formula	symmetry	system	theory	remark	result	measured
(11-20)-oriented BaCaF4 surface	#166	10.3 Å film	GGA-PBEsol	-	ionization potential 6.33 eV	-
K2PtF6	P-3m1	(10-10) surface, 20.4 Å film	HSE06@PBE	-	ionization potential 7.40 eV	-
(10-10)-oriented NiZnGa2 surface	#164	10.0 Å film	GGA-PBEsol	-	density of states at the Fermi level 0.421 states/eV per atom	-
Mg2SnCdSe4	#123	Cl atom occupying a Se lattice site (next to 4 Cd and 2 Mg), 12.5% Cl	GGA-PBE	doubtful	density of states within about 0.4 eV of the Fermi level 0.168 states/eV per atom	-
antiferrodistortive SrTiO3	-	-	rigid-ion Morse (force field)	doubtful	volume 12.1 Å³ per atom	volume 11.84 Å³/atom (diffraction)
TiNbCN	C2/m	(010) surface, 6.1 Å film	r²SCAN	-	mean distance to the nearest neighbour 2.044 Å; distance between the film's outermost nuclei 4.654 Å; shortest distance between two atoms 1.969 Å	-
Sc5AlN6	#157	-	GGA-PBE	-	transverse speed of sound in a polycrystal 4.391 km/s; elastic Debye temperature 621.5 K	-
TiTaNb4N6	#156	C atom occupying a N lattice site (site 1 of 6), 16.7% C	r²SCAN	-	density of states within about 0.4 eV of the Fermi level 0.335 states/eV per atom	-
(11-20)-oriented Li3LaPSb surface	#156	8.9 Å film	HSE	-	calculated smallest direct gap 1.430 eV	-
Pd2Pt2SiGe3	#107	-	GGA-PBE	-	formation energy -0.42 eV per atom	-
CdZnTe2	#156	neutral Cd vacancy, 36-atom cell	GGA-PBEsol	-	mean outward shift of the defect site's first shell of neighbours -0.317 Å; largest shift of a host atom 0.356 Å	-
(110)-oriented PtAgCuZn surface	#25	8.9 Å film	optB88-vdW	-	density of states within about 0.2 eV of the Fermi level 0.366 states/eV per atom	-
ScSbO4	#82	Cd atom occupying a Sc lattice site, 1 in 8	r²SCAN	-	net spin moment of the cell 1 μB; largest spin moment on one atom 0.172 μB	-
(010)-oriented Ba2AlSb surface	#38	7.9 Å film	PBE+D3(BJ)	-	work function 2.95 eV	-
HfZrGe2O8	#5	neutral Hf on the Ge site (site 1 of 2), 24-atom cell, from the pure elements	GGA-PBEsol	doubtful: it relaxed to a cell whose proportions differ from the given one's by over 8%	formation energy -4.95 eV	-
Ba2SnTiO6	Fm-3m	-	WC	-	hole mass (harmonic mean over directions) 1.085 m_e	-
Al4Sb3As	#215	-	LAK	-	hole mass (harmonic mean over directions) 0.207 m_e; shear modulus (Hill average) 36.82 GPa; Young's modulus (Hill average) 90.73 GPa; highest zone-centre vibration of the computed cell 358.8 cm⁻¹; energy of mixing from AlAs and AlSb in the F-43m structure 31.34 meV/atom	-
(311)-oriented Au surface	-	3.7 Å film	GGA-PBEsol	-	work function 5.27 eV	Au (Fm-3m): work function 5.31 eV (photoelectric)
Au3AgIn	P3m1	(11-20) surface, 4.6 Å film	LDA	-	work function 5.02 eV	-
anatase-type ZrO2	I41/amd	(110) surface, 5.7 Å film	MACE-MPA-0 (machine-learned potential)	-	surface energy 1.21 J/m²	ZrO2 (amorphous): mean surface energy 0.5 J/m² (surface in air, drop solution calorimetry)
VW2NbS8	#25	neutral S vacancy (site 4 of 4), 24-atom cell	PBE+D3(BJ)	-	density of states within about 0.4 eV of the Fermi level 0.235 states/eV per atom; largest spin moment on one atom 0.000 μB	-
GeCrTe3	-	neutral Te on the Cr site in a sheet, 30-atom cell	GGA-PBEsol	-	height between the outermost atoms 3.706 Å; mean outward shift of the defect site's first shell of neighbours 0.267 Å; largest shift of a host atom 0.276 Å	-
(110)-oriented B1 YN surface	-	8.6 Å film	revPBE	doubtful: it includes the strain energy of another functional's geometry	surface energy 2.15 J/m²	-
(110)-oriented zinc-blende GaN surface	#216	6.4 Å film	HSE06@PBE	-	electron affinity 4.02 eV	GaN (wurtzite, P63mc): electron affinity 4.1 eV (298 K)
CdS	-	(11-20)-cut slab, about 8 Å thick, with Se for the outermost S	LDA	-	electron affinity 4.56 eV	-
(100)-oriented FeB-type TiSi surface	-	6.5 Å film	r²SCAN	-	ionization potential 2.96 eV	-
Ga2PSb	#6	-	r²SCAN	-	density 5.011 g/cm³; mean distance to the nearest neighbour 2.437 Å; lattice constant a 7.101 Å; lattice constant b 4.094 Å; lattice constant c 9.991 Å; β of the conventional cell 90.09 °	-
Pt2Ni	#164	-	GGA-PBEsol	-	net magnetic moment 0.47 μB per atom	-
NaScO2	#141	Mg atom occupying a Sc lattice site, 1 in 8	GGA-PBEsol	-	calculated widest gap near the Fermi level 3.600 eV; calculated gap between filled and empty levels 0.000 eV	-
ZnS	-	(10-10)-cut slab, about 10 Å thick	PW91	-	electron affinity 3.58 eV	-
Ge2Si	Cmcm	(001) surface, 13.1 Å film, hydrogen-capped	PET-OMat-S (machine-learned potential)	-	surface energy relative to the bulk and H2 molecules 0.160 J/m²	-
Mg2TeSe	P-4m2	Br substituting for Te, 1 in 8	GGA-PBE	-	lattice constant a 4.406 Å; lattice constant c 6.270 Å; mean distance from the doped site to its 4 nearest neighbours 2.819 Å; change in volume per atom -0.324 %	-